Simulation summary

CaCu5-type LaNi5 (P6/mmm), -1.5% biaxial strain in the (11-20) plane | GGA-PBEsol | volume per atom 13.5 Å3/atom; vs expt.: unstrained LaNi5 (P6/mmm): volume 14.42 Å³/atom (diffraction)
orthorhombic LuGaYN3 (Imm2) | RPBE | volume per atom 13.1 Å3/atom
cubic elemental silver (Im-3m) | rev-vdW-DF2 | volume per atom 17.3 Å3/atom; vs expt.: Ag (Fm-3m): volume 16.87 Å³/atom (diffraction)
monoclinic BiSbSeTe2 (C2/m) | PBE+D3(BJ) | volume per atom 30.8 Å3/atom
Sb (Pm-3m) | GGA-PBEsol (remark: doubtful) | volume per atom 28.7 Å3/atom; vs expt.: volume 31.55 Å³/atom (diffraction)
tetragonal strontium titanium oxide (P4mm) | GGA-PBEsol | volume per atom 11.8 Å3/atom; vs expt.: SrTiO3 (Pm-3m): volume 11.91 Å³/atom (diffraction)
trigonal TiRu6Ge3Si3 (P3m1) | MACE-MPA-0 (machine-learned potential) | volume per atom 14.9 Å3/atom
orthorhombic Ta3WMo2 (Amm2), -2.25% [010] uniaxial strain | GGA-PBEsol | volume per atom 16.3 Å3/atom
monoclinic SnTa3CGe3 (Cm) | GGA-PBE | volume per atom 16.4 Å3/atom
RuMo2Pd (P4/mmm) | GGA-PBEsol | volume per atom 15.0 Å3/atom
rhombohedral MoSn3S8 (R-3m), (0001) biaxial strain, ε = +2% | GGA-PBE | volume per atom 24.8 Å3/atom
SnSi5Ge6 (Pmm2), -1.5% uniaxial strain along [010] | GFN1-xTB (tight binding) | volume per atom 23.6 Å3/atom
hexagonal RbAlSiO4 (P63), -3% [11-20] uniaxial strain | GGA-PBE | volume per atom 15.4 Å3/atom
hexagonal Zr2PbO3 (P-6m2) | PW91 | volume per atom 16.3 Å3/atom
Pt2Si (P-62m), -2.4% biaxial strain in the (0001) plane | PW91 | volume per atom 14.8 Å3/atom; vs expt.: unstrained Pt2Si (I4/mmm): volume 15.49 Å³/atom (diffraction)
rhombohedral ordered Sn0.25Ge0.75 (R3m), (0001) biaxial strain, ε = +1% | GFN1-xTB (tight binding) | volume per atom 26.5 Å3/atom